{"formula": "triclinic Tl4Nb2S11", "sg": "#2", "case": "cell and ions relaxed in r2SCAN+rVV10", "xc": "r2SCAN0", "theoretical band gap E_g [eV]": 2.67}
{"formula": "rock salt titanium(III) nitride", "sg": "#225", "xc": "vdW-DF2", "remark": "the same as its TO mode, since it is a metal in this method", "zone-centre longitudinal optic mode frequency [1/cm]": 459}
{"formula": "cubic dimagnesium germanide", "xc": "RPBE", "ion-clamped dielectric constant": 17.1, "observed": "electronic permittivity 13.9"}
{"formula": "orthorhombic gadolinium ferrite", "sg": "#62", "xc": "revPBE", "remark": "of the electrons alone, at long wavelengths", "refractive index": 3.21, "double refraction": 0.137}
{"formula": "chalcopyrite cadmium silicon diarsenide", "sg": "#122", "xc": "revPBE+D3", "theoretical direct gap E_g^dir [eV]": 0.85, "observed": "band gap 1.6 eV (chalcopyrite, 298 K)"}
{"formula": "rock-salt AgBr", "sg": "Fm-3m", "case": "on the r2SCAN structure", "xc": "r2SCAN with independent particles and HSE06's gap, at 589 nm", "refractive index": 2.34, "double refraction": 0.000, "observed": "refractive index 2.253 (at 589.3 nm)"}
{"formula": "cubic SmRh2", "sg": "#227", "xc": "revPBE+D3", "volume [Å3/atom]": 17.5, "observed": "volume 17.86 Å³/atom (diffraction)"}
{"formula": "orthorhombic cobalt monoboride", "sg": "#62", "xc": "revPBE", "total magnetic moment per atom [μB/atom]": 0.00}